First-principles data

Ta2MoSi6 (C222); r2SCAN; average volume per atom 14.1 Å3/atom
Cs2ZnPbCl6 (Fm-3m); r2SCAN; average volume per atom 30.0 Å3/atom
Cs2Ag2ZnHgSe4 (C222); r2SCAN+D3(BJ)-ATM; average volume per atom 27.7 Å3/atom
primitive-mixed CuAu CZTS, -1.2% biaxial strain in the (001) plane; PBEsol; average volume per atom 19.2 Å3/atom; vs experiment: unstrained Cu2ZnSnS4 (I-4): volume = 20.02 Å³/atom (293 K, diffraction)